formula, symmetry, case, lab value, functional, net spin moment [Bohr magnetons per atom]
Na2Cr3SbO8, R-3m, -, -, PBE+U, 0.0
VBiAl2O6, R3, -, -, PBEsol, 0.2
NiFeSeTe, Pmm2, -, -, rev-vdW-DF2, 0.4
Na5CoSO2, P4/mmm, (001) plane strained biaxially by -0.5%, -, PBE, 0.2
Mn2Te3, R-3, -, -, HSE06, 0.0
GdRu2Ge2, I4/mmm, in the unit cell of GdRu2Si2, "unstrained GdRu2Ge2 (I4/mmm): saturation moment per atom = 1.4 μB (in a saturating field, 2 K, vibrating-sample magnetometry)", LDA, 1.4
Mn3PtN, R-3m, under 8 GPa pressure, -, PBEsol, 0.0
Zr3VS8, -, sheet, -, PBEsol, 0.1
BaSrRu2O6, Imm2, -, -, rev-vdW-DF2, 0.3
VReS4, P-3m1, -, -, LDA, 0.0
Mn2FePtZn4, Pmmm, -1% uniaxial strain along [100], -, PBEsol, 1.0
B8 FeO, -, uniaxially strained by +1.5% along [11-20], -, PBE, 0.0
LuFeGe, Pnma, -, -, PBE, 0.0
Hf6Ni16Sn6Ge, Fm-3m, -, -, PBE, 0.0
FeMnPtNi, Pmmm, (001) plane strained biaxially by +3%, -, PBEsol, 0.0
hexagonal FeSe, P63/mmc, "+1.5% biaxial strain in the (0001) plane, other dimensions held", -, PBE, 1.2